Calculated properties

WC predicts that LiCd (Fd-3m) (on the lattice of LiAl) has a lowest zone-center optical phonon frequency (negative if imaginary) of 159.7 1/cm.
AM05 gives B2 SiRu (+1.6% biaxial strain in the (001) plane, other dimensions held) an average DOS within approximately ±0.2 eV of the Fermi level of 0.123 states/eV per atom, an elastic strain energy of 12.62 meV/atom and a mean biaxial stress (tension positive) of 9.833 GPa.
PET-MAD-S 1.6 (machine-learned potential) predicts that ferroelectric LiTaO3 has a volume per atom of 10 Å^3/atom. Measurements on it find a volume of 10.56 Å³/atom (diffraction).
SCAN predicts that CdZn5S5Se (P3m1) (remark: doubtful: it includes the strain energy of another functional's geometry) has a formation energy from the elements of -0.9 eV/atom.
DFT (PBEsol) predicts that half-Heusler ScNiBi (remark: without LO-TO splitting) has a highest phonon wavenumber at q = 0 (without LO–TO splitting) of 224 1/cm.
MEAM (force field) predicts that TiAl (P4/nmm) (-0.5% uniaxial strain along [100]) has a lowest zone-center optical phonon frequency (negative if imaginary) of 90.17 1/cm.
AM05 gives K2PbO2 (Immm) a formation energy from the elements of -1.0 eV/atom.
DFT (PBEsol) predicts that Hf2Mo3N5 (I4/mmm) (remark: doubtful) has an average DOS within approximately ±0.2 eV of the Fermi level of 0.480 states/eV per atom.
GW (G0W0 from LDA) predicts that zinc-blende ZnO (-1.5% uniaxial strain along [111]) has a theoretical VBM–CBM gap of 2.1 eV. As measured, unstrained ZnO (zinc blende, F-43m) has a band gap of 3.27 eV.
HSE06@PBE gives K3Cl2Br (I4/mmm) (+1% uniaxial strain along [110]) a theoretical VBM–CBM gap of 5.9 eV.
DFT (PBE) gives LiNi2InF8 (I422) a me* of 5.14 mₑ.
PET-OMAD-S (machine-learned potential) predicts that VTaSi2 (Pmmm) has a volume per atom of 14 Å^3/atom.